Computed values

At the PET-OMat-S (machine-learned potential) level, YAlN2 (space group R3m) shows a lowest optical phonon at the zone centre (negative if imaginary) of 149.2 cm⁻¹.
According to DFT-PBEsol, orthorhombic WZrS₄ (space group No. 17) (remark: doubtful: it includes the strain energy of another functional's geometry) has an energy relative to the I-4 order of -25.83 meV/atom.
According to DFT-r2SCAN, ZnCd2WN4 (space group Pc) (+0.75% biaxial strain in the (001) plane) has a computed smallest direct gap of 1.870 eV.
At the DFT-r2SCAN level, orthorhombic LiNb₂O₅ (space group No. 65) (+2.25% strain along the [010] axis, no transverse cell relaxation) shows a density of states within about 0.2 eV of the Fermi level of 0.228 states/eV per atom, an energy relative to the unstrained cell of 5.536 meV/atom and a uniaxial stress, positive in tension of 6.196 GPa.
At the DFT-r2SCAN level, tetragonal ordered Zr₀.₅Hf₀.₅O₂ (space group No. 119) (+1.5% equibiaxial strain in (001)) shows a mean electron effective mass of 0.65 electron masses.
At the PET-MAD-S 1.6 (machine-learned potential) level, rhombohedral ordered ZnS₀.₄Se₀.₄Te₀.₂ (space group No. 160) shows an elastic constant C44 of 26.20 GPa.
At the DFT (LDA) level, rhombohedral ordered In₀.₅Ga₀.₅P₀.₅As₀.₅ (space group No. 160) (-1.5% equibiaxial strain in (0001)) shows an energy relative to the unstrained cell of 5.001 meV/atom and a mean in-plane stress, positive in tension of -2.268 GPa.
According to DFT-PBEsol, cubic CeLaRu₄ (space group No. 216) (at 4 GPa) (remark: doubtful) has a density of states within about 0.2 eV of the Fermi level of 0.948 states/eV per atom.
Experiment gives unstrained Ni2MnGa (Fm-3m) a saturation moment per atom of 1 μB (bulk samples). At the DFT-PBE level, Ni2MnGa (space group Fm-3m) (+1% biaxial strain in the (001) plane, other dimensions held) shows a net magnetic moment of 1.03 μB per atom.
At the PET-OMAD-S+D3(BJ) (machine-learned potential) level, trigonal ordered In₀.₂₅Ga₀.₇₅Se₀.₅S₀.₅ (space group No. 156) (uniaxially strained by +1% along [112̄0]) shows a volume of 22.7 Å³ per atom.
At the MACE-MPA-0 (machine-learned potential) level, trigonal Cd₅BeS₃Se₃ (space group No. 156) shows a shear modulus (Hill average) of 14.95 GPa, a Young's modulus (Hill average) of 40.72 GPa, an elastic constant C11 of 70.59 GPa, an elastic constant C12 of 37.79 GPa, an elastic constant C13 of 33.32 GPa and an elastic constant C33 of 93.88 GPa.
According to DFT-PBE, BiSbTe3 (space group Cc) (at 1.5 GPa) (remark: doubtful: the gap is so narrow that the bands may be crossed or inverted) has a computed band gap of 0.07 eV.
At the DFT-PBE level, Hf8Ti2FeGe7 (space group P-31m) shows a volume of 17.8 Å³ per atom.
At the PET-OMat-S (machine-learned potential) level, Sn7C (space group P-43m) (-4.5% biaxial strain in the (001) plane, other dimensions held) shows an energy relative to the unstrained cell of 40.22 meV/atom and a mean in-plane stress, positive in tension of -5.197 GPa.
At the DFT-HSE06 level, ScCu2InO4 (space group P-3m1) shows a computed band gap of 2.10 eV.
Measurements on unstrained YTaO4 (P2/c) find a volume of 12.25 Å³/atom (diffraction). According to DFT-PBEsol, M'-YTaO4 (space group P2/c) (+1.5% biaxial strain in the (100) plane) has a volume of 12.3 Å³ per atom.
At the DFT-PBEsol level, monoclinic ordered TaMoS₂.₅Se₁.₅ (space group No. 6) (remark: doubtful) shows a density of states within about 0.4 eV of the Fermi level of 0.454 states/eV per atom.
At the r²SCAN+rVV10 level, V2SSe3 (space group P3m1) (-1% biaxial strain in the (0001) plane) shows a computed band gap of 0.00 eV.
At the DFT-PBEsol level, a 2D sheet of PbSnNF (in-plane strain: -1.2%, biaxial) (remark: doubtful) shows an ionization potential of 5.16 eV.
According to DFT-PBE, tetragonal ordered PbZr₀.₅Hf₀.₅O₃ (space group No. 123) has a lowest optical phonon at the zone centre (negative if imaginary) of -117.8 cm⁻¹.
According to MACE-MPA-0 (machine-learned potential), a 2D sheet of VSe₂ (remark: without LO-TO splitting) has a highest zone-center phonon frequency of 314 cm⁻¹.
According to DFT (LDA), rhombohedral ordered In₀.₅Ga₁.₅O₃ (space group No. 146) (+2% equibiaxial strain in (0001)) has a lattice constant a of 5.192 Å, a lattice constant c of 13.33 Å, a density of 6.722 g/cm³, a mean distance to the nearest neighbour of 1.959 Å, a shortest distance from O to its first shell of neighbours of 1.933 Å and a longest distance from O to its first shell of neighbours of 2.263 Å.
At the r²SCAN+rVV10 level, Pd3Pt3Si2 (space group Pmmm) shows a computed band gap of 0.00 eV.
According to MACE-MPA-0 (machine-learned potential), trigonal ordered Hg₀.₅Cd₀.₅S₀.₅Te₀.₅ (space group No. 156) has a formation energy of -0.35 eV per atom.
According to DFT-PBEsol, Hf4ZnPbC2 (space group P-6m2) (remark: doubtful: it includes the strain energy of another functional's geometry) has a formation energy of -0.65 eV per atom.
According to PBE+D3(BJ), trigonal MoPtS₄ (space group No. 164) has a lattice constant a of 3.238 Å, a lattice constant c of 23.14 Å, a density of 6.627 g/cm³, a mean distance to the nearest neighbour of 2.420 Å, a shortest distance from Pt to its first shell of neighbours of 2.402 Å and a longest distance from Pt to its first shell of neighbours of 2.454 Å.
At the DFT-PBE level, a 2D sheet of YInTe₂Cl₂ (in-plane strain: +1.2%, biaxial) (remark: doubtful) shows an ionization potential of 5.81 eV.
Measurements on LuAgO2 (R-3m) find a = 3.409, c = 18.588 Å (powder XRD). According to DFT-PBEsol, delafossite LuAgO₂ has a lattice constant a of 3.397 Å, a lattice constant c of 18.50 Å, a density of 8.482 g/cm³, a mean distance to the nearest neighbour of 2.086 Å, a shortest distance from Lu to its first shell of neighbours of 2.221 Å and a longest distance from Lu to its first shell of neighbours of 2.221 Å.
According to DFT-PBEsol, cubic BaSi2 (space group P4132) has a lowest optical phonon at the zone centre (negative if imaginary) of 54.50 cm⁻¹.
At the LAK level, orthorhombic HfTaSi (space group No. 46) shows a density of states within about 0.2 eV of the Fermi level of 0.485 states/eV per atom.
At the DFT-PBE level, trigonal ordered Sn₀.₅Si₀.₅C₂ (space group No. 156) shows a density of states within about 0.4 eV of the Fermi level of 0.218 states/eV per atom.
At the DFT-r2SCAN level, rhombohedral ordered Sc₁.₅Ga₀.₅YN₃ (space group No. 146) shows a static dielectric constant of 28.8.